Within BLYP, cubic IrMgTiZn (F-43m) is found to have a V/N of 15.8 Å³/atom.
2H-AlCuO₂ (+1.6% equibiaxial strain in (10-10)) was studied in HSE06 hybrid DFT, where its V/N equals 10.2 Å³/atom. Experimentally, unstrained AlCuO2 (P63/mmc) has a volume of 9.99 Å³/atom (diffraction).
tetragonal Cu₂LaSc (P4/mmm) was studied in GGA-PBEsol, where its V/N equals 19.4 Å³/atom.
monoclinic Nb₂PtTa₂ (Cm) (uniaxial strain ∥ [010]: +2.4%) was studied in GGA-PBEsol, where its V/N equals 17.1 Å³/atom.
Within LAK, rock salt InTe is found to have a V/N of 32.6 Å³/atom. In the lab, it shows a volume of 29.22 Å³/atom (diffraction).
Cs2NaZnF6 (Fm-3m) (at 4 GPa) was studied in OFR2, where its V/N equals 15.0 Å³/atom.
hexagonal CHfSV (P-6m2) was studied in GGA-PBEsol, where its V/N equals 12.7 Å³/atom.
Within r²SCAN+D3(BJ), trigonal Hf₂SSe₂Te (P3m1) is found to have a V/N of 26.1 Å³/atom.
Within DFT-LDA, tetragonal CuNb₂Sb₃ (P-4m2) is found to have a V/N of 19.2 Å³/atom.
La2O2BrI (P4mm) was studied in PET-OMat-S+D3(BJ) (machine-learned potential), where its V/N equals 23.5 Å³/atom.
Within GGA-PBEsol, monoclinic Bi₂Ca₃In₆Sb (C2/m) is found to have a V/N of 26.6 Å³/atom.
Fr2NaTl3Cl6 (Amm2) was studied in r2SCAN meta-GGA, where its V/N equals 37.5 Å³/atom.
Within HSE06 hybrid DFT, hexagonal B₂Co₃Sc (P6/mmm) is found to have a V/N of 9.9 Å³/atom. Experimentally, it has a volume of 10.27 Å³/atom (diffraction).
SnGe (P-3m1) (at 1 GPa) was studied in MACE-MPA-0 (machine-learned potential), where its V/N equals 29.0 Å³/atom.
Within PET-OMat-S (machine-learned potential), rhombohedral BaInPt₂ (R-3m) is found to have a V/N of 26.4 Å³/atom.
Within GGA-PBEsol, InGaAl2N4 (R-3m) (at 5 GPa) is found to have a V/N of 9.4 Å³/atom.
rhombohedral Ga₂In₂SSe₃ (R3m) was studied in BEEF-vdW, where its V/N equals 29.1 Å³/atom.
rhombohedral CCdN₂ (R-3m) was studied in r2SCAN meta-GGA, where its V/N equals 13.3 Å³/atom. In the lab, CCdN2 (R-3m) shows a volume of 13.10 Å³/atom (diffraction).
Within r²SCAN+SOC, tetragonal CuPd₂Y₃ (P4/mmm) is found to have a V/N of 21.2 Å³/atom.
h-BN (-1.2% equibiaxial strain in (0001)) was studied in rev-vdW-DF2, where its V/N equals 8.7 Å³/atom. In the lab, unstrained BN (P63/mmc) shows a volume of 9.04 Å³/atom (diffraction).
Within DFT-LDA, hexagonal La₂Ni₃Si (P-6m2) is found to have a V/N of 18.6 Å³/atom.
monoclinic LaLi₂ScTe₄ (P2/m) was studied in PET-OMat-S (machine-learned potential), where its V/N equals 29.0 Å³/atom.
Within HSE06 hybrid DFT, Ga5N3P2 (R3m) is found to have a V/N of 14.7 Å³/atom.
10H-CSi (P3m1) (uniaxial strain ∥ [0001]: -1%) was studied in DFT-LDA, where its V/N equals 10.1 Å³/atom. Experiment gives unstrained CSi (P3m1) a volume of 10.34 Å³/atom (diffraction).
Within MACE-MPA-0 (machine-learned potential), tetragonal AuLu₃Ni₂ (P4/mmm) is found to have a V/N of 19.5 Å³/atom.
InSn (P4/mmm) was studied in HSE06 hybrid DFT, where its V/N equals 27.2 Å³/atom.
RaMgSbH (P3m1) was studied in r2SCAN meta-GGA, where its V/N equals 27.4 Å³/atom.
Within GGA-PBEsol, Bi2Sn3As6 (R3m) is found to have a V/N of 24.6 Å³/atom.
tetragonal ClHIn (I4/mmm) was studied in DFT-LDA (remark: doubtful: it relaxed to a cell whose proportions differ from the given one's by over 8%), where its V/N equals 21.4 Å³/atom.
damiaoite (In₂Pt) was studied in r2SCAN meta-GGA, where its V/N equals 21.9 Å³/atom. In the lab, it shows a volume of 21.48 Å³/atom (diffraction).
orthorhombic HgSeTe₂Zn₂ (Imm2) was studied in GGA-PBEsol, where its V/N equals 28.1 Å³/atom.
BaPdInSi2 (I4mm) was studied in GGA-PBEsol, where its V/N equals 21.8 Å³/atom.